Calculations on orthorhombic Ga₃NAs₂ [Imm2, No. 44] with WC yield a theoretical bandgap energy of 0.00 eV. Calculations on hexagonal ordered Ti₁.₅Zr₀.₅BiP [P6̄m2, No. 187] with HSE06 yield a theoretical bandgap energy of 0.00 eV. With HSE06, we obtain for ZrPt3 [I4/mmm] (on the lattice of ZrAl3) a theoretical bandgap energy of 0.00 eV. With GAM, we obtain for tetragonal CuPS₃ [P4₂/mnm, No. 136] (external pressure of 3 GPa) a theoretical bandgap energy of 1.44 eV. In the lab, CuPS3 (P42/mnm) at ambient pressure shows a band gap of 2.2 eV (298 K, UV-vis diffuse reflectance). With r2SCANh, we obtain for tetragonal Pb₂GeO₄ [I4/mmm, No. 139] (external pressure of 16 GPa) a theoretical bandgap energy of 2.48 eV. Calculations on monoclinic Mg₄WTe₃O₁₆ [C2, No. 5] with PBEsol yield a theoretical bandgap energy of 2.18 eV. With PBEsol, we obtain for orthorhombic Ti₃Nb [Pmmn, No. 59] (shear strain of +1.5% between the [100] and [010] directions) a theoretical bandgap energy of 0.00 eV. When unstrained Ti3Nb (phase not stated) is measured, the band gap is 0 eV (a metal, no gap). Calculations on trigonal PdAuSb₂ [P3̄m1, No. 164] (external pressure of 4 GPa) with HSE06 yield a theoretical bandgap energy of 0.00 eV. Calculations on GeHgS2 [P3m1] with LDA yield a theoretical bandgap energy of 0.00 eV. Calculations on YCd4 [P21/m] (on the lattice of YGa4) with v2-sregTM yield a theoretical bandgap energy of 0.00 eV. Calculations on orthorhombic ordered W₀.₅Mo₀.₅S₂ [Pmmn, No. 59] with rev-vdW-DF2 yield a theoretical bandgap energy of 0.87 eV. Experimentally, W0.5Mo0.5S2 (alloy, P63/mmc) has a band gap of 1.4 eV (photoluminescence at ambient conditions). Calculations on tetragonal KNbO₃ (shear strain of +5.4% between the [110] and [001] directions) with vdW-DF2 yield a theoretical bandgap energy of 1.99 eV. Calculations on monoclinic C₁₃H₁₁Br₂N₂Sb [Cm, No. 8] with DD-r2SCANH yield a theoretical bandgap energy of 4.18 eV. With PBEsol+D3(BJ), we obtain for tetragonal Cu₃SiTe₄ [I4̄2m, No. 121] a theoretical bandgap energy of 0.00 eV. With PBEsol+DMFT, we obtain for LaMnNP [P4/nmm] (+3% biaxial strain in the (001) plane) a theoretical bandgap energy of 0.00 eV. Calculations on monoclinic Sc₂Cr₂CSi₂ [C2/m, No. 12] (external pressure of 8 GPa) with LDA yield a theoretical bandgap energy of 0.00 eV.